DFT results

We ran PET-OMat-S (machine-learned potential) on monoclinic AuCu₃Ge₄ [P2/m] (uniaxial strain ε = +1.5% along [100]) and found that its atomic volume is 17.1 Å³ per atom.

We ran PET-OMAD-S (machine-learned potential) on trigonal HfZrTiN₃ [P3m1] (+1.5% biaxial strain parallel to (0001)) and found that its atomic volume is 11.0 Å³ per atom.

We ran PET-OMat-S (machine-learned potential) on orthorhombic BeS₂ [Cccm] (+3% biaxial strain parallel to (001)) and found that its atomic volume is 21.9 Å³ per atom.

We ran PET-OMAD-S (machine-learned potential) on trigonal Sn₂Si₄C₃Ge₃ [P3m1] and found that its atomic volume is 17.3 Å³ per atom.

When rhombohedral TiCrC₂ [R3̄m] (+0.75% biaxial strain parallel to (112̄0)) is calculated with PET-OMAD-S (machine-learned potential), the atomic volume is 9.0 Å³ per atom.

We ran PET-MAD-S 1.6 (machine-learned potential) on tetragonal V₂H (divanadium hydride) [I4₁/amd] (+1% biaxial strain parallel to (100)) and found that its atomic volume is 9.7 Å³ per atom.

When rutile manganese(II) fluoride (+2.4% biaxial strain parallel to (001)) is calculated with MACE-MPA-0 (machine-learned potential) (remark: not the ground state), the atomic volume is 14.4 Å³ per atom. In experiments on unstrained MnF2 (P42/mnm), the volume is 13.10 Å³/atom (diffraction).

We ran r²SCAN on HfTaNb2N4 [P2/m] (at 2.5 GPa) and found that its atomic volume is 10.8 Å³ per atom.

When tetragonal NaLi₂CuHfSe₄ [P4̄2m] is calculated with PBE, the atomic volume is 26.7 Å³ per atom.

We ran PBE+D4 on orthorhombic CdZnSeS [Pmm2] and found that its atomic volume is 23.9 Å³ per atom.

We ran rVV10 on Mo4S3Te5 [Cm] (-1.2% uniaxial strain along [010]) and found that its atomic volume is 23.6 Å³ per atom.

When sederholmite (nickel selenide) is calculated with PBEsol, the atomic volume is 14.8 Å³ per atom. As measured, NiSe (P63/mmc) has a volume of 15.55 Å³/atom (diffraction).

We ran PBE on tetragonal Bi₂RuGaO₆ [P4/mmm] (P = 8 GPa) and found that its atomic volume is 11.8 Å³ per atom.

We ran PBEsol on rhombohedral CdZnSe₂ [R3m] and found that its atomic volume is 25.2 Å³ per atom.

When orthorhombic NaRhVO₄ [Pnma] is calculated with PBE+U, the atomic volume is 10.7 Å³ per atom.

When tetragonal CdCoO₃ [P4/mmm] (P = 2 GPa) is calculated with PET-OMat-S (machine-learned potential), the atomic volume is 10.8 Å³ per atom.